Calculations on DyCdGa [P-62m] with r²SCAN (remark: 4f levels left out) yield a calculated VBM–CBM gap of 0.00 eV.

Calculations on ordered Sn₁.₇₅Si₀.₂₅O [P4̄] with r²SCAN, with independent particles yield a k (film, λ = 365 nm) of 2.33 and a film RI at 365 nm of 2.73.

With r²SCAN, we obtain for ordered Sr₀.₇₅Ca₀.₂₅B₂O₄ [P1̄] a static dielectric constant ε_0 of 6.7.

Calculations on CoAg₃ [P4/nmm] with r²SCAN yield a G of 41 GPa and a Young modulus of 109 GPa.

Calculations on a (201) slab of Sc₄SnS₈ [C2/m] with r²SCAN yield an E_surf of 0.32 J m⁻².

Calculations on YTiO₃ [P1̄] with HSE06, on the structure from r²SCAN+U yield an optical dielectric constant ε_∞ calculated with HSE06 of 4.21. In the lab, YTiO3 (Pnma) shows an electronic permittivity of 4.1 (along a, 25 K, far-infrared ellipsometry).

With r²SCAN, for the best-conducting or the mean polarisation, we obtain for Pt₂Te₁₃ [P2₁/m] (wavelength: 633, thickness: 10) an energy of the first plasmon for the polarisation of highest conductivity or averaged over polarisations of 17.16 eV.

With r²SCAN, we obtain for half-Heusler ThNiSn a calculated density of 9.63 g/cm³, a formation energy with respect to competing phases of -107 meV atom⁻¹ and an E_coh of 5.35 eV atom⁻¹.

With phonons at Γ and the response to a field (r²SCAN+rVV10), we obtain for chalcopyrite CuGaTe₂ a total (electronic + ionic) dielectric constant passed to AMSET of 13.3 and an effective PO phonon energy ħω_PO of 25 meV.

With r²SCAN+rVV10, we obtain for Th₂CBr₂ [R3̄m] a V/N of 26.1 Å³ per atom.

Calculations on a (010) slab of GdMnNiCu₃ [Amm2] with r²SCAN yield an E_surf of 1.64 J m⁻².

Calculations on LiNiO2 [I-4m2] with r²SCAN+U yield a calculated density of 4.86 g/cm³ and a formation energy with respect to competing phases of 9 meV atom⁻¹. When LiNiO2 (R-3m) is measured, the density is 4.78 g/cm³.

Calculations on ordered Mg₀.₅Hg₀.₂₅Cd₀.₂₅S [I4̄2m] with HSE yield an E_f of -1.04 eV atom⁻¹.

Calculations on Rb₂Mo₂O₇ [Cmce] with r²SCAN yield an E_f of -2.22 eV atom⁻¹.

Calculations on Ca₃CdO [Pm3̄m] with GGA-PBEsol yield a calculated VBM–CBM gap of 0.00 eV.

Calculations on Be₂SiO₄ [P4̄2m] with r²SCAN yield an E_f of -2.86 eV atom⁻¹. When Be2SiO4 (phenacite, R-3) is measured, the formation enthalpy is -2143 kJ/mol, or -3.1723 eV/atom (298 K).

Calculations on LaNb₃O₆ [P6₃22] (temperature: 300) with Boltzmann equation in PET-MAD, on a structure that the potential relaxed and DFT didn't yield a wave-like tunneling fraction of κ_L at 300 K from the Boltzmann transport equation with a machine learning potential of 1.00 %, a four-phonon scattering fraction for heat-carrying phonons at 300 K (BTE, MLIP) of 3.0 %, a thermal-conductivity-weighted median phonon mean free path at 300 K from the BTE with a machine-learning interatomic potential of 27.1 nm, a MLIP lattice thermal conductivity in the a direction at 300 K from the phonon BTE of 18.67 W m-1 K-1, a κ_lat along the b axis at 300 K from the phonon Boltzmann equation with a machine-learned potential of 18.67 W m-1 K-1 and a phonon thermal conductivity along the c axis at 300 K from the BTE with an ML potential of 6.30 W m-1 K-1.

Calculations on a (100) slab of RbBePO₄ [Pna2₁] with r²SCAN yield a VBM depth below vacuum of 5.68 eV.

Calculations on orthorhombic PtSi [Pnma] with r²SCAN yield a V/N of 15.1 Å³ per atom. When PtSi (Pnma) is measured, the volume is 14.79 Å³/atom (diffraction).

Calculations on NiCu₃Zn₂ [P4/mmm] with r²SCAN yield a calculated density of 8.89 g/cm³, a formation energy with respect to competing phases of 20 meV atom⁻¹, an E_coh of 3.33 eV atom⁻¹ and an electronic density of states at the Fermi level N(E_F) of 0.29 per eV per atom.

With r²SCAN+rVV10, we obtain for LiW₂O₄I₂Br₃ [P1̄] a G of 12 GPa and a Young modulus of 30 GPa.

Calculations on Rb₃K₃BaHfNb₆O₂₁ [R3] with r²SCAN yield a r2SCAN-calculated ε_inf of 4.89.

Calculations on LaSbSiO₆ [P312] with r²SCAN yield a magnetic moment per atom of 0.00 μB per atom.

With r²SCAN, we obtain for the (010) surface of Sc2Te3 [Fddd] an E_surf of 0.37 J m⁻².

Calculations on Al₈C₅S₂ [R3̄m] with HSE06+D3 yield a magnetic moment per atom of 0.00 μB per atom.

With r²SCAN+U, we obtain for Cs₆Ni₅O₉(O₂) [P1̄] (remark: the magnetic order is undecided) a magnetic moment per atom of 0.18 μB per atom.

Calculations on CuSbTeS [P3m1] with r²SCAN with independent particles and HSE06's gap yield a polarization anisotropy of the absorption onset of 0.15 eV, a high-frequency dielectric constant ε_∞ in the independent-particle approximation of 20.32, a theoretical maximum solar cell efficiency for a film 30 nm thick of 22.3 % and a linear absorption coefficient at a wavelength of 589 nm of 90.02 per μm.

Calculations on the (111) surface of LaFeC2 [Amm2] with r²SCAN yield an E_surf of 1.24 J m⁻².

With r²SCAN+U, we obtain for MnIn2O4 [Fd-3m] a G of 55 GPa and a Young modulus of 147 GPa.

Calculations on IrTe₃ [Pca2₁] with r²SCAN+rVV10 yield a G of 49 GPa and a Young modulus of 121 GPa.

Calculations on Li2ZnBr4 [Pnma] with r²SCAN+rVV10 yield a bulk modulus B of 15 GPa.

With r²SCAN, we obtain for Na₂LuS₂ [P3̄m1] a lowest principal plasma energy of 0.71 eV, an intermediate principal plasma energy normalized to the largest of 1, a solar absorptance of a flat surface of 75 %, a luminous transmittance in daylight (10 nm film) of 87 %, a LSPR quality factor −ε′/ε″ (λ = 633 nm) of 0.00 and a reflectance at 633 nm of 8 %.